DFT results

orthorhombic AlTi3 (Pmmn, no. 59) / MEAM (force field) / volume: 17 Å³/atom; vs expt.: AlTi3 (P63/mmc): volume 16.72 Å³/atom (300 K, diffraction)
wurtzite BP (P63mc, no. 186) / DFT (LDA) / volume: 11 Å³/atom; vs expt.: BP (F-43m): volume 11.68 Å³/atom (diffraction)
Ni5SiAs (P4/mmm) / DFT (r2SCAN) / volume: 12 Å³/atom
monoclinic CuYSe2 (P2/m, no. 10) / PET-OMat-S (machine-learned potential) / volume: 23 Å³/atom